Calculated properties

Calculations on NaLi2AcBi2 (P-3m1) (on the lattice of NaLi2AcSb2) with B1WC yield a computed smallest direct gap of 1.470 eV. Calculations on BeCu<sub>2</sub>PbSe<sub>4</sub> (Ama2, no. 40) (+3% shear strain between [010] and [001]) with DFT-PBEsol yield a D(E) averaged from about 0.4 eV below to about 0.4 eV above E<sub>F</sub> of 0.411 states/eV per atom, an energy relative to the unstrained structure of 1.555 meV per atom and a shear stress of 0.710 GPa. With DFT-r2SCAN, we obtain for GdYO<sub>4</sub> (C2/m, no. 12) (C2/m order with 64% unlike pairs) (remark: doubtful: it includes the strain energy of another functional's geometry) a formation energy per atom of -3.23 eV atom⁻¹. With optB86b-vdW, we obtain for YFeIrSi2 (I-4m2) (+2% biaxial strain in the (001) plane) a D(E) averaged from about 0.2 eV below to about 0.2 eV above E<sub>F</sub> of 0.412 states/eV per atom. With DFT-PBEsol, we obtain for NbCo<sub>2</sub> (P6<sub>3</sub>/mmc, no. 194) (-1% uniaxial strain along [0001]) a D(E) averaged from about 0.4 eV below to about 0.4 eV above E<sub>F</sub> of 1.439 states/eV per atom, an electron spin polarization in an energy window around E<sub>F</sub> of -6.44 %, a largest on-site spin moment of 0.659 μB, an energy relative to the unstrained structure of 1.155 meV per atom and a uniaxial stress (tension positive) of -3.470 GPa. With optB86b-vdW, we obtain for Cu<sub>2</sub>GeTe<sub>3</sub> (Imm2, no. 44) (at 2 GPa) a D(E) averaged from about 0.2 eV below to about 0.2 eV above E<sub>F</sub> of 0.166 states/eV per atom. Calculations on ZnAc<sub>2</sub>O<sub>4</sub> (I4/mmm, no. 139) (+1% biaxial strain in the (001) plane) with DFT-PBEsol yield a cell volume per atom of 14.8 A^3/atom. Calculations on CoNiAg2 (P-6m2) with DFT-r2SCAN (remark: doubtful: two programs disagree under PBEsol) yield a net magnetization of 0.58 Bohr magnetons per atom. Calculations on Hf<sub>2</sub>Zr<sub>3</sub>Se<sub>4</sub>Te<sub>6</sub> (Cm, no. 8) (-4.5% uniaxial strain along [100]) with r2SCAN+D3(BJ) yield an a-axis lattice constant of 23.09 angstrom, a b lattice parameter of 3.891 angstrom, a c-axis length of 9.726 angstrom, a mass per unit volume of 6.672 g/cm^3, an average distance from each atom to its closest neighbor of 2.737 angstrom and a shortest Hf nearest-neighbour distance of 2.655 angstrom. Calculations on TaO<sub>2</sub> (R-3m, no. 166) with DFT (LDA) yield a D(E) averaged from about 0.2 eV below to about 0.2 eV above E<sub>F</sub> of 0.799 states/eV per atom. Calculations on LuMn<sub>2</sub>Sn<sub>2</sub> (I4/mmm, no. 139) with DFT-HSE06 (remark: not the ground state) yield a computed E<sub>gap</sub> of 0.00 eV. With DFT-PBEsol, we obtain for Sr2AgAuBi2 (P-4m2) (remark: without LO-TO splitting) an ω<sub>max</sub>(Γ) of 138 cm-1. With MS1, we obtain for ScPtAuCu (Pmmm) a cell volume per atom of 15.6 A^3/atom. With DFT-r2SCAN, we obtain for wurtzite InN (P6<sub>3</sub>mc, no. 186) (+0.75% biaxial strain in the (0001) plane) (remark: doubtful: the gap is so narrow that the bands may be crossed or inverted) a computed E<sub>gap</sub> of 0.07 eV. In the lab, unstrained InN (P63mc) shows a band gap of 0.7 eV (photoluminescence). Calculations on MgZrS2 (P63/mmc) with DFT-PBEsol yield a lowest optical phonon frequency at Γ (imaginary shown as negative) of 84.19 cm-1. With DFT-PBEsol, we obtain for Ba<sub>2</sub>InAsP (P2<sub>1</sub>/m, no. 11) (at 0.5 GPa) a D(E) averaged from about 0.2 eV below to about 0.2 eV above E<sub>F</sub> of 0.440 states/eV per atom.